Computed values

orthorhombic BaEu₂ZnO₅ in Immm, #71 / GGA-PBEsol / Hubbard-I f-to-conduction-band excitation energy: 7.4 eV
monoclinic HgAuSF in C2/c, #15 / r2SCAN+D4 / average volume per atom: 20.8 A^3/atom
Rb3LiSb4O12 in R3 / r2SCAN meta-GGA / ρ: 4.73 g/cm3 / E_compound − E_competing phases: 16 meV per atom / E_coh: 4.16 eV/atom
monoclinic CsLa₂Br₄Cl in C2/m, #12 / HSE06+D3 / net magnetization: 0.00 μB per atom
orthorhombic Lu₂MgTiO₆ in Pmc2₁, #26 / r2SCANh / net magnetization: 0.00 μB per atom
orthorhombic SrMgSn in Pnma, #62 / r2SCAN meta-GGA / formation energy per atom: -0.67 eV/atom
monoclinic V(BF₄)F in C2/c, #15 / r2SCAN+U / ρ: 2.83 g/cm3
monoclinic Cs₃InH₆ in C2/m, #12, compare: mixture / DFT-LDA / LDA equilibrium volume: 19.76 A^3/atom / formation energy in the local density approximation: -0.223 eV/atom
orthorhombic vanadium(III) oxyfluoride (VOF) in Pmmn, #59 / r2SCAN+rVV10 / net magnetization: 0.00 μB per atom
monoclinic Fe₃O₂F₅ in C2, #5 / r2SCAN+U / largest atomic magnetic moment: 4.00 μB / magnetization: 0.00 T / min(E_non-FM) − E_FM: -200 meV per magnetic atom
triclinic WTe₂Cl₆ in P-1, #2 / r2SCAN+U+rVV10 (remark: the magnetic order is undecided) / largest atomic magnetic moment: 0.61 μB / magnetization: 0.00 T / min(E_non-FM) − E_FM: 0.0 meV per magnetic atom
rhombohedral barium zirconium borate (BaZr(BO₃)₂) in R-3, #148 / GGA-PBE / calculated energy band gap: 4.32 eV
triclinic Mg₂SnP₂Te in P1, #1 / r2SCANh / average volume per atom: 27.4 A^3/atom
monoclinic Cu₃O₄ in C2/m, #12 / r2SCAN meta-GGA (remark: the magnetic order is undecided) / net magnetization: 0.14 μB per atom
orthorhombic Li₆CoAl₃ in Pmm2, #25 / GGA-PBE / average volume per atom: 15.9 A^3/atom
cubic CsPaS₃ in Pm-3m, #221 / an optimally tuned hybrid (PBE-based, with a spin-orbit correction) / calculated difference between the minimum direct gap and the fundamental gap with the optimally tuned hybrid functional: 0.00 eV
monoclinic lithium trisilicate (Li₂Si₃O₇) in C2, #5 / r2SCAN meta-GGA / average volume per atom: 12.6 A^3/atom [experiment: Li2Si3O7 (Pbcm): volume = 11.95 Å³/atom (298 K, diffraction)]
hexagonal Cs₂PaF₇ in P6₃mc, #186 / r2SCAN meta-GGA / average volume per atom: 20.9 A^3/atom [experiment: Cs2PaF7 (C2/c): volume = 18.07 Å³/atom (100 K, diffraction)]
rock-salt chromium monosulfide / r2SCAN+rVV10 / net magnetization: 0.00 μB per atom
triclinic Cs₂Zn₃N₂S in P-1, #2 / r2SCAN meta-GGA / ρ: 4.30 g/cm3 / E_compound − E_competing phases: 67 meV per atom / E_coh: 2.71 eV/atom
triclinic Al₂Si₂O₅(OH)₄ in P1, #1 / r2SCAN+rVV10 / formation energy per atom: -2.46 eV/atom [experiment: formation enthalpy = -4096 kJ/mol (kaolinite, 298 K)]
CeMg6Zn3 in P6/mmm / r2SCAN meta-GGA / calculated energy band gap: 0.00 eV
monoclinic ordered CsAgLaBr₀.₅Cl₄.₅ in C2, #5 / r2SCAN meta-GGA / average volume per atom: 29.2 A^3/atom
AgXeF4 in P21/c / the learned potential PET-MAD, at its own relaxed structure and not DFT's / equilibrium volume predicted by a machine-learned interatomic potential: 17.45 A^3/atom / formation energy from a machine learning potential at its own optimized geometries: -0.906 eV/atom / MLIP energy above competing phases (MLIP-relaxed structures): 40 meV per atom
triclinic Ba₃Fe₂O₅(OH)₄ in P1, #1 / r2SCAN+rVV10 / formation energy per atom: -1.99 eV/atom
monoclinic Li₃Sn in P2/m, #10 / a learned potential, on a structure that the potential relaxed and DFT didn't / equilibrium volume V_0 from ML force field relaxation only (no DFT relaxation): 17.58 A^3/atom / energy of formation ΔE_f from a machine-learned interatomic potential at the geometry optimized with that potential rather than DFT: -0.428 eV/atom / MLIP energy above competing phases (MLIP-relaxed structure, no DFT relaxation): 1 meV per atom
orthorhombic Ca₃Er₄Rh₂Po₂ in Imm2, #44 / r2SCAN meta-GGA (remark: 4f moments left out) / net magnetization: 0.12 μB per atom
Nb2Br7F3 in P-1 / r2SCAN+rVV10 / formation energy per atom: -1.70 eV/atom
tetragonal cesium hexachlorotantalate(V) (CsTaCl₆) in P4/nmm, #129 / r2SCAN+rVV10 / average volume per atom: 31.6 A^3/atom
Ti₂AuN MAX phase / r2SCAN meta-GGA / calculated energy band gap: 0.00 eV
orthorhombic LiZnSbO₄ in Imma, #74 / r2SCAN+rVV10 / ρ: 5.64 g/cm3 / E_compound − E_competing phases: 36 meV per atom / E_coh: 4.31 eV/atom
tetragonal lead monoxide (PbO) in P4/nmm, #129 / an optimally tuned hybrid (PBE-based) / tuned fraction of short-range exact exchange: 17.0 % / WF spread Ω for the orbital used to tune the hybrid: 3.41 Å²